Simulation summary

| crystal | space group | system | method | result | measured |
|---|---|---|---|---|---|
| monoclinic Al2BiSbTe4 | P2/m, monoclinic | - | r²SCAN | min. Bi–1NN distance 3.183 Å; longest Bi bond length in the first coordination shell 3.262 Å | - |
| monoclinic K2Tl3InBr6 | C2, monoclinic | +1.5% biaxial strain in the (001) plane, other dimensions held | HSE | calculated band gap Eg 3.3 eV | - |
| hexagonal LiMgSb | P6_3mc, hexagonal | - | GGA-PBEsol | compression modulus 34 GPa | - |
| tetragonal CsNaH2I4 | I422, tetragonal | - | GGA-PBEsol | effective mass of electrons 0.34 m_0 | - |
| tetragonal ordered Hg0.2Zn0.8S | I-4, tetragonal | +0.8% biaxial strain in the (001) plane | r2SCAN0 | calculated band gap Eg 3.5 eV | - |
| orthorhombic InAl5As6 | C222, orthorhombic | - | HSE | enthalpy of formation -0.6 eV/atom | - |
| tetragonal CuAuCdGeTe4 | I-4, tetragonal | on the lattice of CuAuCdSiTe4 | r²SCAN | lowest Γ-point phonon frequency excluding acoustic modes (imaginary reported as negative) 23.51 cm-1 | - |
| orthorhombic Zr3PdAu5Al3 | Imm2, orthorhombic | - | r²SCAN | volume per atom 18 Å³ per atom | - |
| trigonal AlSiP | P3m1, trigonal | -1.5% uniaxial strain along [0001] | PET-OMAD-S (machine-learned potential) | volume per atom 20 Å³ per atom | - |
| orthorhombic Rb2PdF2Br2 | Pmm2, orthorhombic | - | r²SCAN | static dielectric constant κ 5 | - |
| orthorhombic NbWMo4 | Cmm2, orthorhombic | - | SevenNet-l3i5 (machine-learned potential) | enthalpy of formation -0.1 eV/atom | - |
| rhombohedral TiAl4 | R-3m, rhombohedral | - | MS1 | volume per atom 17 Å³ per atom | - |
| TiSe2 | P21/c | - | r²SCAN | average distance from the Se site to its first coordination shell 2.631 Å | - |
| Cu3Au-type MnNi3 | - | +1% uniaxial strain along [110] | MEAM (force field) | volume per atom 11 Å³ per atom | unstrained MnNi3 (Pm-3m): volume = 11.60 Å³/atom (diffraction) |
| orthorhombic TaV2Si6 | C222, orthorhombic | - | MS-PBEl | volume per atom 13 Å³ per atom | - |
| orthorhombic Sr2ZnSi | Amm2, orthorhombic | - | GGA-PBEsol | enthalpy of formation -0.3 eV/atom | - |